Calculated properties

At the PBEsol+DMFT level, GaRuSc (Imma, No. 74) shows a calculated VBM–CBM gap of 0.00 eV.

According to r2SCAN meta-GGA, ordered K0.5Na0.5Mg0.25Zn0.75P (Fmm2, No. 42) ([100] axis strained uniaxially by +3%) has a calculated VBM–CBM gap of 1.22 eV.

According to HSE06 hybrid DFT, PbHgMg2 (Fm-3m, No. 225) (using the Mg2HgGe cell parameters) has a calculated VBM–CBM gap of 0.00 eV.

According to HSE06 hybrid DFT, ordered Mg0.125Hg0.875S0.125Se0.875 (P3m1, No. 156) (using the MgCd7SSe7 cell parameters) has a calculated VBM–CBM gap of 0.16 eV.

According to HSE06 hybrid DFT, Ga2Te5 (I4/m, No. 87) has a calculated VBM–CBM gap of 1.63 eV. Experiment gives Ga2Te5 (I4/m) a smallest direct gap of 1.36 eV (film, optical absorption corrected for scattering).

At the HSE06 hybrid DFT level, LiScO2 (I41/amd) shows a calculated VBM–CBM gap of 5.74 eV.

According to HSE06 hybrid DFT, RhAgCu4 (F-43m) has a calculated VBM–CBM gap of 0.00 eV.

At the HSE06 hybrid DFT level, La2AgZn3 (P-6m2) shows a calculated VBM–CBM gap of 0.00 eV.

At the LDA (VWN) level, InGa3Sb4 (P-43m) shows a calculated VBM–CBM gap of 0.00 eV. In the lab, Ga0.75In0.25Sb (alloy, F-43m) shows a band gap of 0.5 eV (polycrystal, 300 K, electrical and optical).

According to HSE06 hybrid DFT, ZrCuSn (P63/mmc) has a calculated VBM–CBM gap of 0.00 eV.

At the r2SCAN+D4 level, NaH3N3C3O3Cl (R3m, No. 160) ((0001) in-plane biaxial strain of -2.25%) shows a calculated VBM–CBM gap of 5.44 eV.

At the B1WC level, SnZrS2Se2 (Pm, No. 6) (remark: doubtful: the step to a band edge, which was taken from another method's bands, may not hold here) shows a calculated VBM–CBM gap of 0.42 eV.

At the r2SCAN+D3(BJ) level, PtS2Cl6 (P-1, No. 2) (under 4 GPa) shows a calculated VBM–CBM gap of 1.94 eV.

According to r2SCAN+D3(BJ), Li2Cu (I4/mmm) has a calculated VBM–CBM gap of 0.00 eV.

According to DFT (PBEsol), A15 V3Ge (Pm-3n) (-1.5% uniaxial strain along [001], other dimensions held) has a calculated VBM–CBM gap of 0.00 eV. When unstrained V3Ge (Pm-3n) is measured, the band gap is 0 eV (a metal, no gap).

At the HSE06 hybrid DFT level, In4AlAs5 (I-4) shows a calculated VBM–CBM gap of 0.86 eV.